Simulation summary

Q: What does Stillinger-Weber (force field) give for ordered Cd₀.₂₅Hg₀.₂₅Zn₀.₅Te (Amm2) (ordering with Cm symmetry, 46% of pairs unlike)?
A: The volume per atom is 31 Å^3/atom.

In experiments on CF5NS2 (P-1) at ambient pressure, the volume is 15.72 Å³/atom (diffraction).
Q: What does PET-OMAD-S+D3(BJ) (machine-learned potential) give for CF5NS2 (P-1) (at 4.5 GPa)?
A: The volume per atom is 12 Å^3/atom.

Task: estimate the r2SCAN+D4 result for ordered InGaSe₁.₅Te₁.₅ (P2/m).
Answer: density of electronic states g(E) within roughly 0.2 eV on either side of the Fermi level 0.321 states/eV per atom

Task: estimate the SevenNet-0 (machine-learned potential) result for Cu₇Co (P-6m2).
Answer: formation energy per atom 0.2 eV atom⁻¹

Task: estimate the HSE06 result for CuPd4Se (C2/m).
Answer: density of electronic states g(E) within roughly 0.2 eV on either side of the Fermi level 0.380 states/eV per atom

Task: estimate the r2SCAN+D3(BJ) result for BeZnSeTe (Ima2).
Answer: energy relative to the Pmm2 ordering 2.749 meV/atom

Q: What does r2SCAN+rVV10 give for Pt₅IrWTa (Amm2)?
A: The density of electronic states g(E) within roughly 0.2 eV on either side of the Fermi level is 0.577 states/eV per atom.

Q: What does SevenNet-l3i5 (machine-learned potential) give for Au2InGaSe2Te2 (C2)?
A: The volume per atom is 30 Å^3/atom.

Experiment gives C32H30O8S2 (P-1) a volume of 9.78 Å³/atom (100 K, diffraction).
Q: What does rVV10 give for C₃₂H₃₀O₈S₂ (P-1)?
A: The volume per atom is 9 Å^3/atom.

Task: estimate the HSE06+D3 result for In3GaTe2Se2 (R3m) (+2.4% biaxial strain in the (0001) plane).
Answer: lattice constant a 4.211 angstrom, c 51.23 angstrom, mass density 5.239 g/cc, mean nearest-neighbor separation 2.716 angstrom, minimum distance from Ga to its nearest neighbors 2.610 angstrom and d_max from Ga to its first coordination shell 2.639 angstrom

Task: estimate the DD-RSH-CAM result for C₇H₃ClN₂O₂ (P-1) (+0.75% equibiaxial strain in (001)).
Answer: calculated direct gap E_g,dir 5.843 eV

Task: estimate the N12 result for ordered Hg₀.₂₅Zn₀.₇₅S₀.₇₅Te₀.₂₅ (R3m).
Answer: volume per atom 23 Å^3/atom